compound  space group  system  method  remark  result  measured
SrCu2O3  Cmmm  -  r2SCAN+U  -  E_form -1.6 eV atom⁻¹  -
CaZn2CoTe4  Pmn21  -  DFT-r2SCAN  -  magnetic moment 0.0 μB per atom  -
Co2HfO6  P-31m  -  DFT-r2SCAN  -  computed E_gap 0.0 eV  -
NiB3  Pnma  -  DFT-r2SCAN  -  E_form 0.2 eV atom⁻¹  -
Ti4RuGe  P1  -  DFT-r2SCAN  -  average volume per atom 16 Å^3/atom  -
Cs2KCoH6  Fm-3m  -  DFT-r2SCAN  -  magnetic moment 0.0 μB per atom  -
Sc3Rh4Zn5  P-3m1  -  DFT-r2SCAN  -  computed E_gap 0.0 eV  -
Y3GeTaCl5  P1  -  r2SCAN+rVV10  the magnetic order is undecided  magnetic moment 0.0 μB per atom  -
SnS6  P-1  -  r2SCAN+rVV10  -  E_form -0.2 eV atom⁻¹  -
Cr3SnN  P-4m2  -  DFT-r2SCAN  the magnetic order is undecided  magnetic moment 0.0 μB per atom  -
Fe2MoO6  P42/mnm  -  r2SCAN+U  -  spin-spiral energy gain over the lowest collinear state 0.0 meV per magnetic atom; fractional lowering of the spin-twist energy by competing exchange 25 %; deviation from collinearity of the nearest mutually rotated spins in the spin spiral 0.00 deg; twist rate of the spin spiral 0 ° per nm  -
Co3Rh4Pt  P-6m2  -  DFT-r2SCAN  -  magnetic moment 1.2 μB per atom  -
SrCuO2  P6/mmm  -  DFT-r2SCAN  -  average volume per atom 16 Å^3/atom  -
Cs2NiO3  Cmce  -  DFT-r2SCAN  -  calculated density 4.76 g/cc; decomposition energy ΔEd (compound minus competing phases) 55 meV atom⁻¹; crystal binding energy relative to isolated atoms 3.64 eV atom⁻¹  -
Sr2CaPbO  P4/mmm  -  r2SCAN+rVV10  -  average volume per atom 26 Å^3/atom  -
Ti2Ta4VCr11  P-3m1  -  DFT-r2SCAN  -  average volume per atom 14 Å^3/atom  -
BaLa5Ga3  Pnma  -  DFT-r2SCAN  -  calculated density 5.89 g/cc; decomposition energy ΔEd (compound minus competing phases) 35 meV atom⁻¹; crystal binding energy relative to isolated atoms 3.82 eV atom⁻¹; Fermi-level density of states 0.47 per eV per atom  -
Ti7CrGa8  I4/mmm  -  DFT-r2SCAN  -  calculated density 6.36 g/cc; decomposition energy ΔEd (compound minus competing phases) 41 meV atom⁻¹; crystal binding energy relative to isolated atoms 4.13 eV atom⁻¹; Fermi-level density of states 0.72 per eV per atom  -
NbMnAs  Pnma  (013)-oriented surface  DFT-r2SCAN  -  surface energy σ 1.5 J m-2  -
CuZn2GaS4  I-4  -  DFT-r2SCAN  -  average volume per atom 19 Å^3/atom  CuZn2GaS4 (I-42m): volume 19.03 Å³/atom (299 K, diffraction)
Au2SbO3  P-1  -  r2SCAN+rVV10  -  average volume per atom 14 Å^3/atom  -
PbGe2O6  Pbcn  -  DFT-r2SCAN  -  compression modulus 197 GPa  -
BP3N6  P1  -  DFT-HSE06  -  computed direct gap Eg^dir 5.45 eV  -
MgNb2Si  Cm  -  DFT-r2SCAN  -  magnetic moment 0.0 μB per atom  -
InSb  R-3m  -  r2SCAN+rVV10  -  average volume per atom 35 Å^3/atom  InSb (F-43m): volume 33.85 Å³/atom (diffraction)
LiMoO2  Fd-3m  -  r2SCAN+U  -  magnetic moment 0.0 μB per atom  -
ZnFe2S4  Ama2  -  DFT-r2SCAN  -  shear modulus G 21 GPa; tensile modulus 54 GPa  -
Pb2ScOsO6  C2/m  -  DFT-HSE06  -  computed direct gap Eg^dir 2.13 eV; calculated density 9.57 g/cc; decomposition energy ΔEd (compound minus competing phases) 2 meV atom⁻¹  -
Cu6Sn  P-3  -  DFT-r2SCAN  -  calculated density 8.63 g/cc; decomposition energy ΔEd (compound minus competing phases) 35 meV atom⁻¹; crystal binding energy relative to isolated atoms 3.77 eV atom⁻¹; Fermi-level density of states 0.31 per eV per atom  -
WPt3  I4/mmm  -  DFT-r2SCAN  -  average volume per atom 15 Å^3/atom  -
MnFe6In3GaTiO18  P3  (01-12)-oriented surface  r2SCAN+U  -  surface energy σ 1.3 J m-2  -
Ni2InAlO5  P-6m2  -  r2SCAN+U  -  E_form -1.8 eV atom⁻¹  -